Calculated properties

At the GW (G0W0@PBEsol) level, wurtzite germanium carbide (at p = 1.5 GPa) shows a computed band gap of 3.1 eV.

Experimentally, unstrained Ba (Im-3m) has a band gap of 0 eV (a metal, no gap). According to r²SCAN, elemental barium-I (+2.4% [111] uniaxial strain, lateral dimensions fixed) has a computed band gap of 0.0 eV.

According to r²SCAN, tetragonal HfZr$_{2}$N$_{3}$ (I4/mmm) has a computed band gap of 0.0 eV.

In the lab, unstrained Rb2Te (phase not stated) shows a band gap of 3.3 eV. According to PBE0, Rb2Te (Fm-3m) (on the lattice of K2Te) has a computed band gap of 3.7 eV.

In the lab, Mg2Si (Fm-3m) shows a band gap of 0.77 eV (antifluorite, 0 K, indirect). At the DFT-LDA level, antifluorite dimagnesium silicide shows a computed band gap of 0.2 eV.

In the lab, unstrained AlH3 (R-3c) shows an optical gap of 3.72 eV (powder, UV-vis diffuse reflectance absorption edge). According to revPBE, alpha-aluminium hydride (biaxially strained by +1.5% in the (0001) plane) has a computed band gap of 2.6 eV.

According to rev-vdW-DF2, AlBP2 (R3m) (+2% uniaxial strain along [11-20]) has a computed band gap of 0.4 eV.

In the lab, unstrained SiC (phase not stated) shows a band gap of 3.0 eV (indirect). According to GFN1-xTB (tight binding), SiC (P3m1) (+1.5% biaxial strain in the (0001) plane) has a computed band gap of 1.3 eV.

According to r²SCAN, Ti2NbAl5 (P4/mmm) has a computed band gap of 0.0 eV.

As measured, KI (Fm-3m) has a band gap of 6.3 eV. At the GW (G0W0@PBE) level, KI (Fm-3m) shows a computed band gap of 6.1 eV.

Experimentally, PdTe2 (P-3m1) has a band gap of 0 eV (a metal, no gap). According to RPBE, 1T-palladium ditelluride has a computed band gap of 0.0 eV.

Experimentally, unstrained GaSb (F-43m) has a band gap of 0.67 eV (298 K). At the r²SCAN level, zinc blende gallium(III) antimonide (uniaxial strain ε = +1.5% along [111]) shows a computed band gap of 0.3 eV.

At the GW (G0W0@PBEsol) level, tetragonal ScAlN$_{2}$ (P$\bar{4}$m2) shows a computed band gap of 3.2 eV.

At the HSEsol level, rhombohedral MgZnSe$_{2}$ (R$\bar{3}$m) (biaxially strained by +1% in the (0001) plane) shows a computed band gap of 1.1 eV.

When ZnS (β, zincblende, F-43m) at ambient pressure is measured, the band gap is 3.84 eV. At the GGA-PBEsol level, zinc blende ZnS (F$\bar{4}$3m) (at p = 10 GPa) shows a computed band gap of 2.5 eV.

Experiment gives TaV2 (C-15, Fd-3m) at ambient pressure a band gap of 0 eV (a metal, no gap). At the GGA-PBEsol level, TaV$_{2}$ Laves phase (Fd$\bar{3}$m) (at p = 6 GPa) shows a computed band gap of 0.0 eV.

As measured, unstrained Ti2AlN (MAX phase, P63/mmc) has a band gap of 0 eV (a metal, no gap). According to GGA-PBEsol, hexagonal Ti$_{2}$AlN (P6$_{3}$/mmc) (biaxially strained by -2.4% in the (0001) plane) has a computed band gap of 0.0 eV.

At the r2SCAN+D3(BJ)-ATM+SOC level, hexagonal YMgGe (P6$_{3}$/mmc) (fixed YAuGe cell) shows a computed band gap of 0.0 eV.

In experiments on AlAs (zincblende, F-43m) at ambient pressure, the band gap is 2.15 eV (298 K). According to GW (G0W0@PBEsol), B3 aluminium arsenide (at p = 3 GPa) has a computed band gap of 1.9 eV.

At the GW (G0W0@PBE) level, cubic Li$_{2}$CuSb (F$\bar{4}$3m) shows a computed band gap of 0.7 eV.

At the rev-vdW-DF2 level, tetragonal CdZn$_{2}$S$_{3}$ (I$\bar{4}$m2) shows a computed band gap of 1.4 eV.

At the GGA-PBEsol level, Rb3As (P63/mmc) (on the lattice of K3As) shows a computed band gap of 0.0 eV.

In the lab, TaN (ε, hexagonal, P-62m) shows a band gap of 0 eV (a metal, no gap). At the AM05+SOC level, θ-TaN (P-6m2) shows a computed band gap of 0.0 eV.

In the lab, unstrained SrS (Fm-3m) shows a band gap of 4.1 eV. At the B3LYP level, rock salt strontium monosulfide (uniaxial strain ε = +2.4% along [111]) shows a computed band gap of 4.2 eV.